Calculated properties

We ran HSE06@PBE on an isolated sheet of HfSn$_{2}$SSe$_{5}$ (+0.5% uniaxial strain along the shortest lattice vector) (remark: doubtful) and found that its electron affinity χ is 5.44 eV.
We ran DFT-PBE on NaLaSn$_{2}$O$_{6}$ (sodium lanthanum tin oxide) (Fm$\bar{3}$m) (remark: doubtful) and found that its mean atomic volume is 13.5 A^3/atom.
When HZO (P2$_{1}$) is calculated with PBE0@PBE, the computed bandgap is 6.42 eV.
When ScInAlN$_{3}$ (scandium indium aluminum nitride) (P3m1) (under biaxial strain of +0.5% in the (0001) plane) is calculated with DFT-PBEsol (remark: without LO-TO splitting), the maximum zone-center phonon frequency (no LO-TO splitting) is 656 cm^-1.
We ran DFT-PBEsol on orthorhombic magnesium silicon nitride (Pna2$_{1}$) (under uniaxial strain of +2.4% in the [010] direction) and found that its lowest Γ-point phonon frequency excluding acoustic modes (imaginary reported as negative) is 212.9 cm^-1.
When B$_{2}$NAs (P$\bar{4}$m2) (under biaxial strain of +0.5% in the (110) plane) is calculated with MACE-MPA-0+D3(BJ) (machine-learned potential) (remark: doubtful: it relaxed to a cell whose proportions differ from the given one's by over 8%), the mean atomic volume is 9.5 A^3/atom.
When GeCr$_{3}$MnO$_{7}$ (P6$_{3}$) is calculated with PBE+U, the ΔH$_{f}$ is -2.00 eV per atom.
We ran HSE03 on an isolated sheet of ZrSSe and found that its computed minimum direct band gap is 1.208 eV.
We ran SevenNet-l3i5 (machine-learned potential) on Sr2TiSnO6 (Fm-3m) (+2% biaxial strain in the (001) plane) and found that its mean atomic volume is 13.4 A^3/atom.
We ran DFT-PBEsol on HfTaAlC (hafnium tantalum aluminum carbide) (P$\bar{3}$m1) (P$\bar{3}$m1 atomic arrangement with 0% mixed pairs) and found that its computed bandgap is 0.00 eV.
We ran DFT-PBEsol on CoNiGe$_{2}$Si$_{2}$ (R$\bar{3}$m) (sheared by +1.12% between the [1$\bar{1}$00] and [0001] axes) and found that its N(E) within ~0.2 eV of E$_{F}$ is 0.206 states/eV per atom, its energy difference ΔE with respect to the unstrained lattice is 0.276 meV/atom and its shearing stress (τ) is 0.594 GPa.
We ran GW (G0W0 from PBE) on zinc-blende aluminum phosphide (F$\bar{4}$3m) (under biaxial strain of +0.8% in the (111) plane) and found that its computed minimum direct band gap is 3.772 eV. Measurements on unstrained AlP (F-43m) find a smallest direct gap of 3.62 eV (experimental value from Madelung's handbook).